Simulation summary

Crystal, Symmetry, System, Theory, Cell volume per atom [A^3/atom], measured
rock-salt RbCl, "Fm-3m, No. 225", -, r²SCAN+D4, 36, volume 35.63 Å³/atom (diffraction)
Ta2O5, "Pmmn, No. 59", ε_biax = -2.4% in the (001) plane, DFT (PBEsol), 13, unstrained Ta2O5 (Pmmm): volume 12.73 Å³/atom (diffraction)